Calculated properties

PET-OMat-S (machine-learned potential) run on Hf3Ti3Ni4Zn2 [I4mm], I4mm order with 78% unlike pairs (remark: without LO-TO splitting) finished: highest phonon wavenumber at q = 0 (without LO–TO splitting) = 243 1/cm
PBEsol+DMFT run on CoF₆Ga [R-3, no. 148], -1.5% uniaxial strain parallel to [0001] finished: max. long-lived d moment (PM state) = 3.818 μ_B, largest instantaneous d-shell magnetic moment = 3.840 μ_B
MACE-MPA-0 (machine-learned potential) run on FeGe₂SeTe₂ [C2/m, no. 12] finished: cell volume per atom = 23.5 Å³ per atom
DFT (r2SCAN) run on GdLu₄O₁₂Y₃ [Pm, no. 6] finished: enthalpy of formation = -3.79 eV atom⁻¹
mBJ run on F₆NS₂Sb [C2/m, no. 12], 1 GPa finished: calculated band-gap energy = 3.14 eV
mTASK run on MgC2 [P42/mnm], -0.75% biaxial strain in the (110) plane finished: m_e* = 0.40 m₀
r2SCAN+D3(BJ) run on Hf₃S₃Se₅Zr [Cm, no. 8] finished: calculated band-gap energy = 0.85 eV
SevenNet-0 (machine-learned potential) run on LaO₆Sn₂Ta [R-3, no. 148] finished: cell volume per atom = 15.9 Å³ per atom
DFT (PBEsol) run on Hf₂NbO₈Ti [Cm, no. 8], +2.4% uniaxial strain parallel to [001] finished: calculated band-gap energy = 0.00 eV
DFT (PBEsol) run on Al₅As₅SeY [P1, no. 1] finished: enthalpy of formation = -0.49 eV atom⁻¹
DFT (PBEsol) run on Al₂Li₄S₅Se₃Tl₂ [P1, no. 1] finished: m_e* = 0.32 m₀
DFT (PBEsol) run on β-FeSi₂, 4 GPa (remark: doubtful) finished: hole effective mass (harmonic mean over directions) = 0.258 m₀; vs measured: FeSi2 (Cmce) at ambient pressure: hole mass 0.9 m_e (multi-band fit to Udono's measured conductivity)
MS-PBEl run on BaSrSi4 [P2/m] finished: electronic density of states near the Fermi level (within about 0.2 eV) = 0.184 states/eV per atom
GFN1-xTB (tight binding) run on As₃GaIn₃N [R3m, no. 160] finished: cell volume per atom = 23.8 Å³ per atom
LDA+SOC run on Fe3Pt2Co5 [P4/mmm] finished: net spin moment = 1.71 Bohr magnetons per atom
hybrid DFT (HSE06) run on BaSrCa4P2Bi2 [I4mm] finished: unit cell dimension a = 7.580 Å, cell parameter along the c axis = 12.86 Å, density = 3.887 g/cc, mean nearest-neighbour distance = 2.923 Å
optB88-vdW run on AgAl2S4 [P-42m], +1% biaxial strain in the (001) plane finished: electronic density of states near the Fermi level (within about 0.2 eV) = 0.621 states/eV per atom, E(ε) − E(0) = 1.254 meV atom⁻¹, ⟨σ_∥⟩ (tension positive) = 0.812 GPa
PET-MAD-S 1.6 (machine-learned potential) run on Al₂MoTi₃ [Cmmm, no. 65] finished: cell volume per atom = 16.0 Å³ per atom
DFT (PBEsol) run on Mg₃SSe₂ [Pm, no. 6] (remark: doubtful) finished: hole effective mass (harmonic mean over directions) = 0.611 m₀
PET-OMat-S (machine-learned potential) run on AuFe₂NW [P4/mmm, no. 123] (remark: not the ground state) finished: softest optical mode frequency at q = 0 (negative if unstable) = 75.54 1/cm
hybrid DFT (HSE06) run on Hg₃S₅Zn₂ [I-4m2, no. 119], cell parameters taken from Cd₃Zn₂S₅ finished: calculated minimum direct band gap = 1.298 eV, median ħω of optical transitions = 6.122 eV
DFT (r2SCAN) run on Na2CdPbO4 [P2/m] (remark: doubtful) finished: hole effective mass (harmonic mean over directions) = 1.744 m₀
PET-MAD-S 1.6+D3(BJ) (machine-learned potential) run on BSeS [P-1] finished: incompressibility = 12 GPa
DFT (r2SCAN) run on LaO₈Ta₂Y [P2, no. 3] finished: calculated band-gap energy = 4.45 eV
hybrid DFT (HSE06) run on Hg₂InY₂ [P4/mbm, no. 127] finished: electronic density of states near the Fermi level (within about 0.2 eV) = 0.462 states/eV per atom
DFT (PBEsol) run on LiO [Cmce] finished: m_e* = 1.44 m₀
DFT (PBEsol) run on Sr2FeO4 [I4/mmm], spins up-down-up-down finished: net spin moment = 0.00 Bohr magnetons per atom
PET-MAD-S 1.6 (machine-learned potential) run on Ag₂CuFrSe₂ [C2/m, no. 12] (remark: doubtful: it relaxed to a cell whose proportions differ from the given one's by over 8%) finished: cell volume per atom = 33.0 Å³ per atom
SCAN0 run on Cs₂LaO₄Y [P2/m, no. 10] finished: E_onset (α = 10 μm⁻¹) = 6.715 eV, reflectance at 589 nm = 9.103 %, refractive index n (λ = 589 nm) = 1.864, Im(ñ) at 589 nm = 0.000, refractive index n (λ = 193 nm) = 2.218, Im(ñ) at 193 nm = 0.126
DFT (r2SCAN) run on CdHg₃S₂Te₃Zn [Pm, no. 6], biaxial ε_∥ = +1%, (001) plane finished: maximum distance from S to its first-shell neighbors = 2.746 Å, lattice strain perpendicular to the (001) planes = -0.755 %
TPSS run on ZrNiCuIn [F-43m] finished: electronic density of states near the Fermi level (within about 0.2 eV) = 0.429 states/eV per atom, average v_F = 3.937 10⁵ m/s
HSEsol run on Ruddlesden-Popper Ba₂O₄Zr [I4/mmm, no. 139], +2% uniaxial strain parallel to [001] finished: calculated band-gap energy = 4.63 eV